Calculated properties

crystal & symmetry & method & cell volume per atom [Å^3/atom] & experimental value \\
\hline
Mg$_7$Sr$_2$P & P$\bar{3}$, trigonal & r²SCAN & 27.9 & - \\
Ti6C3O4 & R-3m & r2SCAN+rVV10 & 10.3 & - \\
Ni$_4$AcLaP$_4$ & Cmmm, orthorhombic & r²SCAN & 16.7 & - \\
BiRb$_2$H & Pnma, orthorhombic & r²SCAN & 38.5 & - \\
Ru$_2$SrP$_2$ & I4/mmm, tetragonal & r²SCAN & 18.4 & - \\
matlockite-type BaIF & P4/nmm, tetragonal & r²SCAN & 29.4 & volume 28.74 Å³/atom (diffraction) \\
Ba3NbN3 & P63/m & GGA-PBEsol & 23.8 & - \\
NaLaSnSe4 & Pmc21 & r2SCAN+rVV10 & 26.6 & - \\
cotunnite-type PbBr$_2$ & Pnma, orthorhombic & r2SCAN+rVV10 & 30.3 & volume 30.32 Å³/atom (diffraction) \\
SnCd$_2$K$_2$P & Pmma, orthorhombic & r²SCAN & 29.6 & - \\
In$_2$GeAs$_2$ & Imm2, orthorhombic & r²SCAN & 27.4 & - \\
Ru$_2$CsAs$_2$ & I4/mmm, tetragonal & r²SCAN & 24.4 & - \\
Ti$_2$HgSrO$_6$ & R3, rhombohedral & r²SCAN & 11.7 & - \\
Ga$_5$Li$_3$Si$_2$ & P$\bar{4}$m2, tetragonal & r²SCAN & 16.6 & - \\
AlGaZnSe$_4$ & I$\bar{4}$, tetragonal & r2SCAN+rVV10 & 23.8 & - \\
RbInAl2Te5 & Cm & r2SCAN+rVV10 & 35.9 & - \\
V14OsSb & C2/m & r²SCAN & 13.7 & - \\
CdSiP2 & Pca21 & r2SCAN+rVV10 & 21.1 & - \\
Be$_3$Li$_2$Si & R$\bar{3}$m, rhombohedral & r²SCAN & 11.1 & - \\
AlZn$_2$Pd & F$\bar{4}$3m, cubic & GGA-PBEsol & 14.0 & - \\
Bi$_2$TeO$_4$Br$_2$ & I4/mmm, tetragonal & r2SCAN+rVV10 & 18.1 & - \\
perovskite CaCsH$_3$ & Pm$\bar{3}$m, cubic & r2SCAN+rVV10 & 19.1 & - \\
ZnK2OS & Fmmm, No. 69 & r²SCAN & 24.8 & - \\
GaRbSb$_2$ & P2$_1$/m, monoclinic & r2SCAN+rVV10 & 34.6 & - \\
SrNH & Pnma & r2SCAN+rVV10 & 13.6 & - \\
Li2SrNb2O7 & I4/mmm & r²SCAN & 11.8 & volume 11.76 Å³/atom (diffraction) \\
LaCl9 & P3 & r2SCAN+rVV10 & 29.9 & - \\
CsRh3PbS2 & R-3m & r²SCAN & 26.6 & - \\
CoNb$_2$B$_2$ & P4/mbm, tetragonal & r²SCAN & 11.3 & - \\
AlPd$_6$Se$_2$ & I4mm, tetragonal & r²SCAN & 17.0 & - \\
LiMgPt & F-43m & GGA-PBE & 19.2 & - \\
CuLa$_2$CsTeS$_3$ & Cmcm, orthorhombic & r²SCAN & 30.0 & - \\